DFT results

* CrRh2 (space group P63/mmc), +2% biaxial strain parallel to (11-20), zero out-of-plane strain: HSE calculated band gap 0.00 eV
* Ti3NbMoGe3 (space group P4mm): HSE calculated band gap 0.00 eV
* SnO2 (space group P3221): r²SCAN calculated band gap 2.51 eV; vs experiment: SnO2 (P42/mnm): band gap = 3.5 eV (n-type electrode)
* Ba2LaTaO6 (space group R-3): GGA-PBEsol calculated band gap 3.69 eV
* HfV2C2 (space group R-3m): HSE calculated band gap 0.00 eV
* Au4Se4IBr3 (space group P1): HSE calculated band gap 1.09 eV
* YRh3Al2 (space group P6/mmm), on the lattice of YCu3Al2: HSE calculated band gap 0.00 eV
* In6P5N (space group C222): HSE calculated band gap 0.75 eV
* ScAlF6 (space group Fm-3m): HSE calculated band gap 9.24 eV
* Sr2Au2MgO2Se2 (space group I4/mmm): MN15 calculated band gap 2.55 eV
* Ba2Zn3Si (space group P-6m2): HISS+SOC calculated band gap 0.00 eV
* In2GaP2As (space group I-4m2), biaxially strained by +1.5% in the (001) plane: r2SCAN50 calculated band gap 3.25 eV
* tetragonal TlInTe2, at 3 GPa: TASK calculated band gap 0.91 eV; vs experiment: TlInTe2 (I4/mcm) at ambient pressure: band gap = 0.86 eV (indirect)
* LaNi2P2 (space group I4/mmm), at 5 GPa: PBEsol+DMFT calculated band gap 0.00 eV; vs experiment: LaNi2P2 (I4/mmm) at ambient pressure: band gap = 0 eV (metallic, no gap)
* PbSe2 (space group Pa-3): GGA-PBEsol calculated band gap 0.28 eV
* ZnZr3N4 (space group I4/mmm): HSE calculated band gap 0.00 eV